According to HSE06, BaLi$_{2}$AsP (space group Fmm2, No. 42) has a ΔH$_{mix}$ relative to Li$_{2}$BaAs$_{2}$ (I4/mmm) and Li$_{2}$BaP$_{2}$ (I4/mmm) of 8.607 meV/atom.

At the r²SCAN+D3(BJ) level, neutral H in an interstitial position in Al$_{2}$Se$_{3}$ (space group P3m1, No. 156) (Se-rich case, periodic cell with 45 atoms) shows a formation enthalpy of 1.51 eV.

According to r²SCAN+D3(BJ), TeP$_{2}$O$_{6}$F$_{2}$ (space group P$\bar{3}$, No. 147) has a mean atomic volume of 14.0 Å³ per atom.

According to PBEsol, Ga substituting for Zn in ZnPo (space group F-43m) (1 in 16) (remark: doubtful: the k-mesh, or the interpolation on it, may be too coarse) has a ΔE$_{sub}$ of 0.46 eV.

According to r2SCAN, the (110) surface of LaCN2F (space group P21/m) (6.3 Å film) has a surface formation energy of 0.56 J/m^2.

At the HSE06 level, Hf$_{4}$SiP(1 0 1) (space group P4/mcc, No. 124) (8.1 Å thick film) shows a N(E) within ~0.2 eV of E$_{F}$ of 0.478 states/eV per atom.

According to GAM, Al$_{2}$Sc$_{2}$La(1 0 0) (space group P4/mbm, No. 127) (17.0 Å thick film) has a theoretical band gap of 0.00 eV.

At the r2SCAN level, a neutral vacancy on the Ga sublattice (5-fold site) in Ga$_{3}$InPt$_{4}$Y$_{2}$ (space group P$\bar{4}$m2, No. 115) (supercell of 30 atoms) shows an average outward displacement of the defect's nearest neighbors of -0.438 angstrom and a maximum change in position of a host atom of 1.611 angstrom.

According to SevenNet-l3i5 (machine-learned potential), a Sn atom occupying an As lattice site in As$_{2}$O$_{3}$ (space group C2, No. 5) (sublattice concentration 1/12) (remark: doubtful: it includes the strain energy of another functional's geometry) has a ΔE$_{sub}$ of 0.35 eV.

According to HSE06, a S atom occupying a Br lattice site in VSnInBr$_{6}$ (space group P312, No. 149) (sublattice concentration 1/18) (remark: doubtful) has a theoretical largest gap near E$_{F}$ of 1.081 eV.

According to PBEsol, the (101) surface of anatase TiO2 (space group I41/amd) (14.0 Å film) has an ionisation energy of 7.46 eV. Experimentally, the (101) surface of TiO2 (I41/amd) has an ionisation energy of 8.07 eV ((101) face, photoelectron spectroscopy).

At the HSE06 level, a slab cut parallel to the (10$\bar{1}$0) plane of Ni$_{3}$Ti$_{3}$GeSi$_{2}$ (ca. 10 Å thick, in the ordered crystal's own setting, outermost Si sites occupied by Pb) shows a theoretical band gap of 0.00 eV.